* löllingite-type ruthenium diarsenide: PET-MAD-S 1.6 (machine-learned potential) (remark: without LO-TO splitting) highest-frequency Γ mode without LO–TO splitting 309 1/cm
* γ-TiCu in P4/nmm, P = 3 GPa: PBE cell volume per atom 14.2 Å^3/atom [observed: TiCu (P4/nmm) at ambient pressure: volume = 14.22 Å³/atom (diffraction)]
* β-mercury sulfide: LDA bulk modulus 67 GPa [observed: HgS (cinnabar, P3121): bulk modulus = 19.4 GPa (powder, compressibility data)]
* lead titanate in P4mm, biaxial ε_∥ = +1%, (001) plane: PBEsol ε_⊥ (normal to the (001) plane) -2.353 %
* zincblende beryllium selenide in F-43m: PBEsol cell volume per atom 17.0 Å^3/atom
* MoSi3C4 in P3m1: r²SCAN cell volume per atom 11.0 Å^3/atom
* CaGaSiH in P3m1, biaxial ε_∥ = +1.5%, (0001) plane: MACE-MPA-0 (machine-learned potential) energy difference ΔE with respect to the unstrained lattice 3.487 meV/atom, avg. in-plane stress (+ = tension) 2.145 GPa
* CaC2-type barium peroxide, (001)-plane biaxial strain: +2.4%, cell clamped out of plane: PBE energy difference ΔE with respect to the unstrained lattice 9.652 meV/atom, avg. in-plane stress (+ = tension) 3.710 GPa
* NaAlSi in P4/nmm, biaxial ε_∥ = +1%, (001) plane: PBEsol N(E) within ~0.2 eV of E_F 0.139 states/eV per atom, intraband plasma frequency ω_p (isotropic average) 2.089 eV, ħω_p,ab 2.539 eV, Drude plasma frequency for light polarized along c 0.437 eV, ρ_0λ averaged over transport directions 52.44 10⁻¹⁶ Ω m², in-plane ρ_0 × λ (⊥ c) 36.13 10⁻¹⁶ Ω m²
* CsCl-type ZrRu: r²SCAN stiffness matrix element C44 68.87 GPa, intraband plasma frequency ω_p (isotropic average) 4.770 eV, ρ_0λ averaged over transport directions 17.51 10⁻¹⁶ Ω m², Hill-averaged Poisson ratio 0.301, longitudinal sound velocity v_l (polycrystalline) 5.800 km/s, aggregate shear-wave velocity V_S 3.095 km/s
* ScIn2AlN4 in Cmmm: PBEsol Debye temperature Θ_D from the average sound velocity 621.9 K
* half-Heusler zirconium nickel tin: r²SCAN cell volume per atom 19.0 Å^3/atom [observed: volume = 19.04 Å³/atom (diffraction)]
* TiNbMoRu in F-43m: PBEsol Debye temperature Θ_D from the average sound velocity 438.5 K
* aluminum arsenide, uniaxial [001] strain of -1%: GW (G₀W₀@PBE) calculated bandgap energy 1.93 eV [observed: unstrained AlAs (cubic, F-43m): band gap = 2.16 eV (indirect)]
* BaAlGeH in P3m1, biaxial ε_∥ = -1%, (0001) plane: r²SCAN (remark: doubtful) orientationally averaged effective hole mass (harmonic average) 0.383 m_e
* YTi3N4 in Pm-3m: PBEsol theoretical density 5.668 g/cm^3, mean nearest-neighbour (NN) spacing 2.194 Å, lattice parameter a 4.389 Å, average distance from Y to its 6 nearest neighbors 2.194 Å, average distance from Ti to its 6 nearest neighbors 2.194 Å